1. CdSnCuO3 [P4mm]: r2SCAN calculated band gap 0.00 eV
2. delta-Al<sub>3</sub>Ni<sub>2</sub>, +1.6% uniaxial strain along [0001], other dimensions held: SevenNet-l3i5 (machine-learned potential) energy relative to the unstrained cell 2.900 meV/atom, uniaxial stress, positive in tension 4.120 GPa
3. GdSc [Pm-3m], on the lattice of AgGd: PBEsol density of states within about 0.2 eV of the Fermi level 1.278 states/eV per atom, mean Fermi velocity 3.490 10⁵ m/s, spin polarisation near the Fermi level 5.66 %, largest spin moment on one atom 7.069 μB
4. CdPb<sub>3</sub>S<sub>6</sub>Sn<sub>2</sub> [Cmmm], +0.75% biaxial strain in the (100) plane: MACE-MPA-0 (machine-learned potential) volume 25.8 Å³/atom
5. Ge3Si3N8 [P-6], +1% uniaxial strain along [0001]: PBE+D3(BJ) mean electron mass 0.40 m_e
6. gray antimony (Sb), +4.5% shear strain between [0001] and [1-100]: PBEsol+D3 calculated band gap 0.00 eV; vs measured: unstrained Sb (amorphous): band gap 0.1 eV
7. C15 NbCr2 [Fd-3m]: PBE volume 13.9 Å³/atom; vs measured: volume 14.13 Å³/atom (diffraction)
8. HfO2 [Pca21]: SCAN calculated band gap 4.87 eV; vs measured: HfO2 (phase not stated): band gap 5.8 eV
9. B2 AlRu [Pm-3m], +0.5% biaxial strain in the (111) plane: PBE lowest optical phonon at the zone centre (negative if imaginary) 302.4 cm⁻¹
10. Au3Ge [Fm-3m]: r2SCAN density of states within about 0.2 eV of the Fermi level 0.180 states/eV per atom, mean Fermi velocity 12.14 10⁵ m/s
11. NbO<sub>6</sub>ScSr<sub>2</sub> [P4/mmm]: SevenNet-l3i5+D3(BJ) (machine-learned potential) volume 13.5 Å³/atom
12. ordered Sn<sub>0.25</sub>Ge<sub>0.5</sub>Si<sub>0.25</sub>O<sub>2</sub> [Pm], -4.5% uniaxial strain along [010], other dimensions held: rSCAN hole mass (harmonic mean over directions) 1.364 m_e
13. MoRe [Pm-3m]: PBE density 15.24 g/cm³, mean distance to the nearest neighbour 2.713 Å, lattice constant a 3.133 Å, shortest distance from Mo to another atom 2.713 Å
14. GeSiO4 [P-421m]: r2SCAN+D3(BJ)-ATM bulk modulus 285 GPa
15. Ga<sub>2</sub>La [P6/mmm]: MACE-MPA-0 (machine-learned potential) elastic constant C44 50.58 GPa, Poisson's ratio (Hill average) 0.190, longitudinal speed of sound in a polycrystal 4.484 km/s, transverse speed of sound in a polycrystal 2.775 km/s, elastic Debye temperature 315.0 K
16. Mo<sub>2</sub>S<sub>4</sub>Se<sub>2</sub>W [Cm], +1.5% uniaxial strain along [010]: PBE+D3(BJ) longest distance from Mo to its first shell of neighbours 2.534 Å, mean transverse strain -0.332 %
17. Ba<sub>3</sub>HfO<sub>9</sub>Sn<sub>2</sub> [P4/mmm]: mBJ calculated smallest direct gap 3.507 eV
18. CCdSeZr [P3m1], -1% uniaxial strain along [0001]: HSE06 calculated smallest direct gap 1.787 eV
19. InAlO3 [R3c], +0.5% biaxial strain in the (0001) plane: PBE lattice constant a 5.225 Å, lattice constant c 13.47 Å, density 5.938 g/cm³, mean distance to the nearest neighbour 1.956 Å, shortest distance from O to its first shell of neighbours 1.912 Å, longest distance from O to its first shell of neighbours 2.305 Å
20. CuKMoN<sub>2</sub> [P-4m2]: SCAN calculated band gap 0.00 eV
21. bcc Co: PBEsol density 9.156 g/cm³, mean distance to the nearest neighbour 2.403 Å, lattice constant a 2.775 Å, mean distance from the Co site to its 8 nearest neighbours 2.403 Å; vs measured: a = 2.827 Å (bcc); Co (ε, hexagonal, P63/mmc): density 8.85 g/cm³
22. PdAu2Ag2Sb [P-4m2]: PET-MAD-S 1.6 (machine-learned potential) volume 21.1 Å³/atom
23. As<sub>3</sub>BGa<sub>2</sub> [P3m1]: HSE06 calculated smallest direct gap 0.602 eV
24. ordered Hf<sub>0.5</sub>Zr<sub>0.25</sub>Ti<sub>0.25</sub>O<sub>2</sub> [P-42m]: PW91 (remark: doubtful) hole mass (harmonic mean over directions) 2.304 m_e